First-principles data

The (110) surface of Ga2Cu (Fm-3m) (10.2 Å film) was studied in rSCAN, where its work function Φ equals 4.63 eV.

The (11-20) surface of delafossite PdCoO2 (R-3m) (8.6 Å film) was studied in DFT-LDA, where its work function Φ equals 5.08 eV. Measurements on PdCoO2 (R-3m) find a work function of 7.8 eV (single crystal, (0001) face, scanning tunnelling microscopy).

Within DFT (PBEsol), the PdPtSi$_{2}$ (100) surface (Pmn2$_{1}$) (film thickness 3.5 Å) is found to have a work function Φ of 4.91 eV.

the Sr$_{2}$N (11$\bar{2}$0) surface (R$\bar{3}$m) (film thickness 9.5 Å) was studied in DFT (PBEsol), where its work function Φ equals 2.27 eV.

Within DFT (PBEsol), the FeLiAs (100) surface (P4/nmm) (film thickness 5.7 Å) is found to have a work function Φ of 4.08 eV.

the Co$_{2}$C (100) surface (Pnnm) (film thickness 8.6 Å) was studied in WC, where its work function Φ equals 4.39 eV.

the NbVS$_{4}$ (010) surface (Cmmm) (film thickness 8.3 Å) was studied in vdW-DF-cx, where its work function Φ equals 5.36 eV.

the Co$_{9}$MoTa$_{2}$ (0001) surface (R$\bar{3}$m) (film thickness 6.1 Å) was studied in DFT (PBEsol), where its work function Φ equals 5.05 eV.

A sheet of NbWSe4 was studied in rev-vdW-DF2, where its work function Φ equals 5.52 eV.

the TiSiGe (100) surface (C2/m) (film thickness 13.7 Å) was studied in DFT (PBEsol), where its work function Φ equals 4.26 eV.

Within SCAN, the Nb$_{2}$TaC$_{3}$ (001) surface (I4/mmm) (film thickness 20.2 Å) is found to have a work function Φ of 3.62 eV.

The (100) surface of WAs2 (C2/m) (12.0 Å film) was studied in r2SCAN meta-GGA, where its work function Φ equals 4.75 eV.